Calculated properties

We ran LDA on t-hafnium oxide (pressurized to 8 GPa) and found that its cell volume per atom is 10.3 Å³ per atom. In the lab, HfO2 (P21/c) at ambient pressure shows a volume of 11.53 Å³/atom (diffraction).

We ran GFN1-xTB (tight binding) on SiGe in P3m1 and found that its elastic stiffness c33 is 151.0 GPa and its elastic stiffness c44 is 29.41 GPa.

We ran PBE on Zn3InAlO6 in R3m (under uniaxial strain of +1.5% in the [11-20] direction, other dimensions fixed) and found that its CBM effective mass is 0.22 m₀.

When CsCl-type HgMn in Pm-3m (-0.5% strain applied along the [001] axis) is calculated with PET-OMat-S (machine-learned potential), the strain energy is -0.004 meV per atom and the σ (uniaxial, tension positive) is -0.033 GPa.

We ran PBE on TaTiRu2 in P4/mmm and found that its average vF is 3.334 10⁵ m/s.

When AlB3N3P in Cm is calculated with MACE-MPA-0+D3(BJ) (machine-learned potential), the modulus of rigidity (Hill average) is 45.95 GPa, the Young's modulus E in the Hill approximation is 118.3 GPa and the VRH Poisson's ratio is 0.287.

When Tl2Cu2SnS4 in Ibam (under biaxial strain of +2.4% in the (100) plane, other dimensions fixed) is calculated with PBEsol, the theoretical Eg is 0.00 eV. In experiments on unstrained Tl2Cu2SnS4 (Ibam), the band gap is 1.4 eV (powder).

When Mg5Ge3O8 in Cm (pressurized to 1 GPa) is calculated with LDA (remark: doubtful: the cell isn't fully relaxed), the hole effective mass (harmonic mean over directions) is 2.310 m₀.

We ran PBEsol on TiSnO4 in I-4m2 and found that its theoretical Eg is 2.41 eV.

When SrGe6N8 in Imm2 is calculated with r²SCAN, the CBM effective mass is 0.89 m₀.

We ran MACE-MPA-0 (machine-learned potential) on rock-salt lanthanum arsenide ((001) biaxial strain, ε = -1%) (remark: without LO-TO splitting) and found that its highest Γ-point phonon frequency is 132 cm^-1.

We ran LDA on Mg5S3Se2 in R3m and found that its hole effective mass (harmonic mean over directions) is 0.675 m₀.